Computed values

At the rVV10 level, C12H9NOS2 (P21/c, no. 14) (remark: doubtful: the cell isn't fully relaxed) shows a m_h* (harmonic average over directions) of 1.867 m0.
According to MVS, Ba2RuBiO6 (Fm-3m) (remark: not the ground state) has a m_h* (harmonic average over directions) of 0.216 m0 and a largest local magnetic moment (spin contribution) of 2.230 μB.
At the HSE06+D3 level, C14H8O2 (P21/c, no. 14) (remark: doubtful) shows a m_h* (harmonic average over directions) of 2.825 m0.
At the DFT (PBEsol) level, ReLaNa2N4 (I-4, no. 82) shows a m_h* (harmonic average over directions) of 2.248 m0.
When MoS2 (2H, P63/mmc) is measured, the hole mass is 0.8 m_e (in the basal plane, 20 K, ARPES). According to non-SCC DFTB+LJ (tight binding), 3R-moly disulfide (R3m, no. 160) has a m_h* (harmonic average over directions) of 0.740 m0.
In the lab, unstrained ZnO (wurtzite, P63mc) shows a hole mass of 0.59 m_e (single value). At the DFT (PBEsol) level, zinc monoxide ([11-20]–[1-100] shear strain: +2.25%) shows a m_h* (harmonic average over directions) of 0.429 m0, a strain energy E_s of 0.706 meV atom⁻¹ and a shear stress σ_s of 0.861 GPa.
At the r2SCAN meta-GGA level, cesium hexaiodoplatinate(IV) (Fm-3m, no. 225) (+0.75% isotropic strain within the (111) plane) (remark: doubtful) shows a m_h* (harmonic average over directions) of 0.940 m0.
At the rVV10 level, RnF3 (P21/c, no. 14) (remark: doubtful) shows a m_h* (harmonic average over directions) of 4.611 m0.
At the LAK level, Al4InAs4Sb (I-4m2, no. 119) (+0.8% isotropic strain within the (001) plane) shows a m_h* (harmonic average over directions) of 0.253 m0.
According to DFT (PBEsol), B-ditantalum pentoxide (+2% isotropic strain within the (100) plane) (remark: doubtful) has a m_h* (harmonic average over directions) of 4.574 m0.
At the rSCAN level, a nanosheet of bismuth(III) oxyiodide (+1.5% in-plane biaxial strain) shows a m_h* (harmonic average over directions) of 0.523 m0, a strain energy E_s of 4.298 meV atom⁻¹ and an average in-plane stress (tensile positive) of 1.753 N/m.
At the DFT (PBEsol) level, Zn2Cd3Te4Se (Cm, no. 8) shows a m_h* (harmonic average over directions) of 0.148 m0.
According to rVV10, perchlorobenzene (P21/c, no. 14) (remark: doubtful) has a m_h* (harmonic average over directions) of 1.863 m0.
At the r2SCAN meta-GGA level, SnHfO4 (P-4m2, no. 115) (under 6 GPa) shows a m_h* (harmonic average over directions) of 1.593 m0.
At the r2SCAN meta-GGA level, AcLi2NaP2 (P-3m1, no. 164) shows a m_h* (harmonic average over directions) of 0.455 m0.
According to HSE06 hybrid DFT, CaTiF6 (Fm-3m) (remark: doubtful) has a m_h* (harmonic average over directions) of 4.651 m0.
According to r2SCAN meta-GGA, SnCa4GeSe6 (C2/m, no. 12) (remark: doubtful) has a m_h* (harmonic average over directions) of 0.351 m0.
At the r2SCAN+rVV10 level, SO2Cl2 (Fdd2) (at 2 GPa) (remark: doubtful) shows a m_h* (harmonic average over directions) of 4.912 m0.
According to TASK, As2SeSBr2 (Pm, no. 6) has a m_h* (harmonic average over directions) of 1.144 m0.
At the r2SCAN+SOC level, ScIn3AlN5 (Imm2) shows a m_h* (harmonic average over directions) of 0.733 m0.
At the DFT (PBEsol) level, Ca3In2O6 (I4/mmm) shows a m_h* (harmonic average over directions) of 0.924 m0.
According to r2SCAN meta-GGA, C4H9NO4Se (Pc) (at 1 GPa) has a m_h* (harmonic average over directions) of 2.021 m0.
At the LDA+SOC level, xenon (Im-3m, no. 229) (under 2 GPa) shows a m_h* (harmonic average over directions) of 0.886 m0.
According to DFT (PBEsol), PbCs2Te2 (Ibam, no. 72) (-2.4% isotropic strain within the (001) plane) (remark: doubtful) has a m_h* (harmonic average over directions) of 0.835 m0.
According to LMBJ, barium platinate (Cmcm, no. 63) has a m_h* (harmonic average over directions) of 2.018 m0.
In the lab, unstrained SnSe (orthorhombic Pnma (layered, black-phosphorus-like)) shows a hole mass of 0.2 m_e (Shubnikov-de Haas oscillations). At the r2SCAN+rVV10 level, beta-stannous selenide (-1.5% isotropic strain within the (001) plane) (remark: doubtful: the gap is so narrow that the bands may be inverted) shows a m_h* (harmonic average over directions) of 0.094 m0.
According to DFT (PBEsol), ZnCu2Ca2O2S2 (I4/mmm, no. 139) (-1.5% isotropic strain within the (100) plane) has a m_h* (harmonic average over directions) of 0.689 m0, a strain energy E_s of 3.763 meV atom⁻¹ and a mean in-plane normal stress in the tension-positive convention of -2.725 GPa.
At the DFT (PBEsol) level, Ta2BaK2O7 (I4/mmm, no. 139) (same cell size and shape as K2SrTa2O7) shows a m_h* (harmonic average over directions) of 1.569 m0.
According to r2SCAN+D3(BJ), Hf3S5Se (Cm, no. 8) ([010]–[100] shear strain: +0.75%) has a m_h* (harmonic average over directions) of 0.475 m0, a strain energy E_s of 0.094 meV atom⁻¹ and a shear stress σ_s of 0.183 GPa.
According to HSE06+D3(BJ), C2F6Hg2O6S2 (P-1) (at 1.5 GPa) (remark: doubtful) has a m_h* (harmonic average over directions) of 5.409 m0.
As measured, ZnTe (zincblende, F-43m) has a hole mass of 0.65 m_e (300 K). At the DFT (PBEsol) level, zinc telluride (P6422, no. 181) shows a m_h* (harmonic average over directions) of 0.103 m0.
At the r2SCAN+rVV10 level, YbNaCs2Cl6 (Fm-3m, no. 225) (remark: doubtful) shows a m_h* (harmonic average over directions) of 1.682 m0.